Computed values

crystal, symmetry, case, functional, result, lab value
GaAl3As4, P1, "Mg substituting for Ga, 1 in 4", GGA-PBEsol, lattice parameter a 4.026 Å; lattice parameter b 6.962 Å; c-axis lattice parameter 6.984 Å; average distance from the impurity site to the 4 nearest atoms 2.566 Å; relative variation of the volume per atom 0.950 %, -
orthorhombic ordered Sn0.5Si0.5Ge2Pb, Amm2, -, GGA-PBE, lattice parameter a 4.343 Å; lattice parameter b 8.692 Å; c-axis lattice parameter 12.47 Å, -
rhombohedral BiSbTe3, R3m, -, PBE+D3(BJ), lattice parameter a 4.328 Å; c-axis lattice parameter 30.08 Å; D_calc 7.284 g/cm3; average distance from each atom to its closest neighbor 3.063 Å; average spacing between adjacent layers 10.03 Å, -
Cu2As, P4/nmm, -, GGA-PBE, lattice parameter a 3.824 Å; c-axis lattice parameter 5.936 Å; D_calc 7.729 g/cm3; average distance from each atom to its closest neighbor 2.486 Å; minimum nearest-neighbour distance 2.445 Å, "a = 3.788, c = 5.942 Å (diffraction)"